DFT results

Calculations on ScYGaN3 (scandium yttrium gallium nitride) in #156 (on the lattice of ScInGaN3) with GGA-PBE yield an effective mass of electrons of 0.34 m₀.
With GGA-PBEsol, we obtain for Al2PSb in P3m1 (-1.5% biaxial strain in the (0001) plane) an effective mass of electrons of 0.17 m₀.
Calculations on K2PdBr4 (potassium palladium bromide) in #123 with LDA yield an effective mass of electrons of 0.64 m₀.
Calculations on c-BN with WC yield an effective mass of electrons of 0.38 m₀.
With WC, we obtain for CsAu3Te2 (cesium gold telluride) in #164 an effective mass of electrons of 0.25 m₀.
Calculations on NaNbN2 in R-3m with GGA-PBE yield an effective mass of electrons of 0.63 m₀.
With LDA, we obtain for Zn2STe in P3m1 (at 2 GPa) an effective mass of electrons of 0.15 m₀.
With GGA-PBEsol, we obtain for NaCl-type LiI (-1.5% biaxial strain in the (001) plane) an effective mass of electrons of 0.56 m₀.
Calculations on BeHgS2 (beryllium mercury sulfide) in #160 (+3.6% uniaxial strain along [0001], other dimensions held) with LAK yield an effective mass of electrons of 0.17 m₀.
With GGA-PBEsol, we obtain for Cd4Te3S in #8 an effective mass of electrons of 0.06 m₀.
Calculations on AlB2N2P in #119 (-2.4% biaxial strain in the (001) plane) with GGA-PBEsol yield an effective mass of electrons of 0.32 m₀.
Calculations on SrCP2 in #166 with r²SCAN yield an effective mass of electrons of 0.31 m₀.
Calculations on zinc blende CdSe (-0.5% biaxial strain in the (001) plane) with GGA-PBE yield an effective mass of electrons of 0.06 m₀. Experiment gives CdSe (F-43m) an electron mass of 0.119 m_e (film, doped, 10.5 nm, 4.2 K, cyclotron resonance).
With RPBE, we obtain for Ca3NSb in #221 an effective mass of electrons of 0.18 m₀.
With r²SCAN, we obtain for HfSiC2 in P3m1 an effective mass of electrons of 0.35 m₀.
With GLLB-SC, we obtain for MgZn2S3 (magnesium zinc sulfide) in #119 (on the lattice of CdZn2S3) an effective mass of electrons of 0.23 m₀.